{"compound": "orthorhombic zirconium cadmium hydride (ZrCdH3)", "space_group": "Cmcm", "method": "DFT (PBEsol)", "calculated band gap [eV]": 0.0}
{"compound": "trigonal SnPt3SSe7", "space_group": "P3m1", "method": "GFN1-xTB (tight binding)", "calculated band gap [eV]": 0.0}
{"compound": "Sn4S5Se3", "system": "sheet, +1% in-plane uniaxial strain perpendicular to the shortest lattice vector", "method": "HSEsol", "calculated band gap [eV]": 1.7}
{"compound": "rhombohedral AsI3", "space_group": "R-3", "system": "uniaxial [1-100] strain of +2%", "method": "PBEsol+D3(BJ)", "calculated band gap [eV]": 2.1, "measured": "unstrained AsI3 (R-3): band gap = 2.54 eV (single crystal, linear extrapolation to 0 K)"}
{"compound": "Mo2Ta2Se3Te5", "system": "sheet, using the Mo2V2Se3Te5 cell parameters", "method": "DFT (PBE)", "calculated band gap [eV]": 0.0}
{"compound": "monoclinic gallium aluminum oxide (GaAlO3)", "space_group": "Cm", "system": "uniaxial [001] strain of -1.5%", "method": "GLLB-SC", "calculated band gap [eV]": 5.8, "measured": "GaAlO3 (alloy, R-3c): band gap = 6.45 eV (film, XPS energy-loss onset)"}
{"compound": "trigonal strontium cadmium zinc arsenide (SrCdZnAs2)", "space_group": "P3m1", "system": "+1% equibiaxial strain in (0001)", "method": "HSE06 hybrid DFT", "calculated band gap [eV]": 0.9}
{"compound": "trigonal indium gallium aluminum nitride (InGa2Al3N6)", "space_group": "P3m1", "system": "(10-10) biaxial strain, ε∥ = -2.4%, ε⊥ = 0", "method": "DFT (PBE)", "calculated band gap [eV]": 1.4}